When In3AlSb2As2 (R3m) (+1.2% biaxial strain in the (0001) plane) is calculated with r²SCAN, the lowest q = 0 optical phonon frequency ν_opt (minus sign if imaginary) is 30.74 cm⁻¹. We ran PBEsol+D3(BJ) on Al3AsSb2 (I-4m2) (+3% strain applied along the [001] axis) and found that its energy relative to the unstrained structure is 4.325 meV atom⁻¹ and its longitudinal stress in uniaxial tension (+) or compression (−) is 1.830 GPa. We ran HSE06 on MnBaPF (P4/nmm) and found that its volume is 21.8 A^3/atom. As measured, MnBaPF (P4/nmm) has a volume of 20.75 Å³/atom (293 K, diffraction). When ordered Si0.5Ge0.5 (P-6m2) is calculated with PET-OMAD-S (machine-learned potential), the bulk modulus is 75 GPa. We ran HSE06 on Ti2V3S4Se6 (P3m1) and found that its theoretical VBM–CBM gap is 0.00 eV. When ordered CaS0.5Se0.5 (R-3m) ((0001) in-plane biaxial strain of -1.5%) is calculated with r²SCAN (remark: without LO-TO splitting), the ω_max(Γ) is 274 cm⁻¹. When WSeTe (P-3m1) is calculated with rVV10, the ρ is 8.992 g/cm3, the mean NN distance is 2.686 Å, the a-axis lattice constant is 3.487 Å, the unit-cell parameter c is 13.69 Å and the mean distance d_avg of the 6 nearest atoms from the W site is 2.686 Å. We ran PBEsol on Sn2Au2Ba (I4/mmm) (applied [110]–[001] shear of +1.5%) (remark: without LO-TO splitting) and found that its ω_max(Γ) is 143 cm⁻¹.